Cs₃K₃S₂Se₃Te (space group R3, no. 146); HSE; volume 40.9 Å³/atom
Mg₅Ni (space group P4/mmm, no. 123); MS-B86bl; volume 20.1 Å³/atom
LuBiO2I2 (space group P4mm); r2SCAN+rVV10; volume 23.7 Å³/atom
B1 CTa; HSE03+SOC; volume 11.0 Å³/atom; vs experimental value: volume 11.04 Å³/atom (diffraction)
wurtzite GaN (space group P63mc), -2.4% uniaxial strain along [1-100]; GFN1-xTB (tight binding); volume 12.8 Å³/atom; vs experimental value: unstrained GaN (P63mc): volume 11.52 Å³/atom (diffraction)
CsHRb₂Te (space group P4/mmm, no. 123); PET-OMat-S (machine-learned potential); volume 38.6 Å³/atom
BaCa₂O₃ (space group Immm, no. 71); Hartree-Fock+SOC; volume 17.1 Å³/atom
Ag₂NaRbSe₂ (space group P3̄m1, no. 164); r²SCAN; volume 25.6 Å³/atom
BaIr₂Ni (space group R3m, no. 160); GGA-PBEsol; volume 22.0 Å³/atom
Cs2Ga2As2O (space group C2/m); LDA; volume 25.0 Å³/atom
Ni3TeO6-type Mn₂O₆SbSc; HSE (remark: not the ground state); volume 11.6 Å³/atom
GeLi₂Se₃ (space group Imm2, no. 44); GGA-PBEsol; volume 23.2 Å³/atom